Compound  Symmetry  experiment  Functional  ΔH_f [eV/atom]
chalcopyrite CuAlTe2  -  -  PBEsol  -0.3
rhombohedral Bi8Te9  R-3m  formation enthalpy = -286.9 kJ/mol (powder, 298 K, EMF of concentration cells)  r2SCAN+rVV10  -0.2
tetragonal LiIn5Te8  P-42m  -  r2SCAN+rVV10  -0.5
hexagonal Sc6CoSb2  P-62m  -  r2SCAN+rVV10  -0.7